Computed values

MACE-MPA-0 (machine-learned potential) run on O8SbTaY2 in Cm finished: volume = 14 Å³/atom
r²SCAN run on silicon finished: volume = 20 Å³/atom; vs measured: volume 20.02 Å³/atom (300 K, diffraction)
MACE-MPA-0 (machine-learned potential) run on NbO4Ti in I-4m2 finished: volume = 13 Å³/atom
GGA-PBE run on ordered GaP0.8As0.2 in R3m finished: volume = 22 Å³/atom
GGA-PBEsol run on Ca2F6Mg2O in Pmmn finished: volume = 12 Å³/atom
PBE+D3(BJ) run on selenium in P3121, -0.75% (0001) biaxial strain finished: volume = 24 Å³/atom; vs measured: unstrained Se (P3121): volume 26.10 Å³/atom (diffraction)
r²SCAN run on BiLiMoO6 in Imma finished: volume = 16 Å³/atom
GFN1-xTB (tight binding) run on CN3Ti8 in C222, +3.6% (001) biaxial strain finished: volume = 13 Å³/atom
MACE-MPA-0 (machine-learned potential) run on CoIrSi2 in Pmn21 (remark: doubtful: it relaxed to a cell whose proportions differ from the given one's by over 8%) finished: volume = 13 Å³/atom
r²SCAN run on CuNiRu2 in P2/m, P = 5 GPa finished: volume = 12 Å³/atom
GGA-PBEsol run on FeCr2S4 in Fd-3m, +2.4% uniaxial strain along [110] finished: volume = 16 Å³/atom; vs measured: unstrained FeCr2S4 (Fd-3m): volume 17.83 Å³/atom (diffraction)
SevenNet-0+D3(BJ) (machine-learned potential) run on moschelite (mercury(I) iodide) in I4/mmm finished: volume = 35 Å³/atom; vs measured: volume 34.92 Å³/atom (150 K, diffraction)